{"formula": "Y6ZnTe3S2", "sg": "C2/m", "case": "I substituting for Te (site 1 of 2), 1 in 9", "xc": "HSE06", "substitution energy [eV]": 1.19}
{"formula": "Ir3Ru2Zn", "sg": "No. 123", "xc": "PET-OMAD-S (machine-learned potential)", "lowest optical phonon at the zone centre (negative if imaginary) [cm⁻¹]": 77.53}
{"formula": "BrTe2Tl5", "sg": "No. 140", "case": "neutral Te antisite on the Br site (Te_Br), pure-element reservoirs, 32-atom supercell", "xc": "PBEsol", "defect formation energy [eV]": 1.31}
{"formula": "Sc2HfIr3", "sg": "P4/mmm", "xc": "PET-MAD-S 1.6 (machine-learned potential)", "volume [Å³/atom]": 17.0}
{"formula": "CdI2", "sg": "No. 164", "case": "2D sheet, 1 layer thick", "xc": "mBEEF", "calculated smallest direct gap [eV]": 3.200, "measured": "CdI2 (P63mc): smallest direct gap 3.8 eV (at an unstated temperature, by optical reflectivity, on a single crystal)"}
{"formula": "Al3Ir", "sg": "No. 194", "case": "(0001) surface plane, 3.9-Å-thick slab", "xc": "PBEsol", "surface energy [J/m2]": 1.80}
{"formula": "La5YSb6", "sg": "C2/m", "case": "(010) surface, 20.4 Å film", "xc": "r2SCAN+SOC", "work function [eV]": 3.49}
{"formula": "Al3InN3P", "sg": "No. 156", "case": "P-site S (S_P), 1 out of 4", "xc": "mBEEF", "density of states within about 0.4 eV of the Fermi level [states/eV per atom]": 0.059}
{"formula": "ThCuPO", "sg": "P4/nmm", "xc": "HSEsol", "density of states within about 0.2 eV of the Fermi level [states/eV per atom]": 0.024}
{"formula": "Al4CoNi2Pt", "sg": "No. 139", "case": "Al-site Sn (Sn_Al), 1 out of 16", "xc": "HSE06", "density of states within about 0.4 eV of the Fermi level [states/eV per atom]": 0.177, "spin polarisation near the Fermi level [%]": 11.29, "net spin moment of the cell [μB]": 8.711, "largest spin moment on one atom [μB]": 1.655}
{"formula": "C5TaTi4", "sg": "No. 87", "case": "neutral Ti monovacancy (V_Ti), periodic cell with 30 atoms", "xc": "HSE06", "density of states within about 0.4 eV of the Fermi level [states/eV per atom]": 0.211}
{"formula": "In2Sc3Te6", "sg": "No. 12", "xc": "PBEsol", "energy of formation [eV/atom]": -0.90}